First-principles data

KBe2BO3F2 (R-3c), +1.2% uniaxial strain along [0001] by LDA -> calculated smallest valence-to-conduction band gap at the same k-point 5.837 eV; vs lab value: unstrained KBe2BO3F2 (R32): optical gap 9.7 eV (7 K, lowest)
ordered Sn₀.₅Ge₀.₅O₂ (P2/c), -3.6% isotropic strain within the (100) plane by PBEsol -> calculated smallest valence-to-conduction band gap at the same k-point 1.889 eV
wurtzite AlAs, uniaxially strained by -3.6% along [112̄0] by r2SCAN+D4 -> calculated smallest valence-to-conduction band gap at the same k-point 2.271 eV; vs lab value: unstrained AlAs (F-43m): smallest direct gap 3.01 eV (300 K)
CdTiN₂ (R3̄m) by revPBE -> calculated smallest valence-to-conduction band gap at the same k-point 1.170 eV
sinoite (Si₂N₂O), at 4 GPa by HSEsol -> calculated smallest valence-to-conduction band gap at the same k-point 6.774 eV
Zn₂SnGeO₆ (R3), +1% isotropic strain within the (0001) plane by HSE06@PBE -> calculated smallest valence-to-conduction band gap at the same k-point 3.390 eV
ordered Ge₁.₅Si₁.₅N₄ (P6̄) by PBE -> calculated smallest valence-to-conduction band gap at the same k-point 2.965 eV
corundum-type In₂O₃, +3.6% isotropic strain within the (0001) plane by LAK -> calculated smallest valence-to-conduction band gap at the same k-point 1.611 eV; vs lab value: unstrained In2O3 (cubic, Ia-3): band gap 2.8 eV